* tetragonal Na2PtH4 in I4/mmm, biaxially strained by +3% in the (100) plane: PBEsol (remark: doubtful) hole effective mass (harmonic mean over directions) 2.179 m_e
* orthorhombic ferrous telluride in Cmme: LDA density of states within about 0.4 eV of the Fermi energy 0.871 states/eV per atom, largest local magnetic moment (spin contribution) 1.644 Bohr magnetons [lab value: FeTe (P4/nmm): ordered moment = 2 μB (for Fe, approximate value, slight excess Fe, neutron diffraction)]
* chalcopyrite ZnGeP2 in I-42d, +1% uniaxial strain along [001]: WC V/N 19.9 Å^3/atom [lab value: unstrained ZnGeP2 (I-42d): volume = 20.05 Å³/atom (diffraction)]
* trigonal gadolinium orthoaluminate in P3m1: PBEsol magnetic moment 1.40 Bohr magnetons per atom
* rhombohedral scandium orthoaluminate in R3c, biaxially strained by +1% in the (0001) plane: PBE (remark: doubtful) conduction-band effective mass 3.11 m_e
* HfNbTi2Si4 in Pmmm: SCAN (remark: doubtful: it includes the strain energy of another functional's geometry) ΔHf -0.45 eV/atom
* orthorhombic TiNbRu4PtAl3 in Amm2: PET-OMat-S (machine-learned potential) (remark: without LO-TO splitting) highest-frequency Γ mode without LO–TO splitting 334 cm⁻¹
* anti-CdI2-type disilver monofluoride: SevenNet-0 (machine-learned potential) GH 18.67 GPa, E_Hill 52.33 GPa, elastic constant C11 103.0 GPa, elastic constant C12 67.58 GPa, elastic constant C13 80.22 GPa, elastic constant C33 168.9 GPa